Benchmark for As4Se4 (P21/c)

Volume: calculated: r²SCAN+D3(BJ) 26.79 Å³/atom; r2SCAN meta-GGA 29.31 Å³/atom; HSE06+D3 24.42 Å³/atom; rev-vdW-DF2 25.99 Å³/atom; PET-OMAD-S+D3(BJ) (machine-learned potential) 22.39 Å³/atom; MACE-MPA-0+D3(BJ) (machine-learned potential) 27.13 Å³/atom; r²SCAN+D4 27.33 Å³/atom; r²SCAN+rVV10 26.89 Å³/atom | lab: 26.63 Å³/atom (diffraction); 26.61 Å³/atom (diffraction); 26.65 Å³/atom (diffraction); 26.63 Å³/atom (diffraction)
Density: calculated: r²SCAN+D4 4.68 g/cm³; r2SCAN meta-GGA 4.36 g/cm³; HSE06+D3 5.23 g/cm³; r²SCAN+rVV10 4.75 g/cm³; r²SCAN+D3(BJ) 4.768 g/cm³ | lab: 4.811 g/cm³ (monoclinic)
Formation energy: calculated: r2SCAN meta-GGA -0.12 eV/atom; r²SCAN+D4 -0.111 eV/atom; r²SCAN+rVV10 -0.108 eV/atom; HSE06+D3 -0.084 eV/atom | lab: -154 kJ/mol, or -0.2 eV/atom (formation enthalpy, monoclinic, 298.15 K)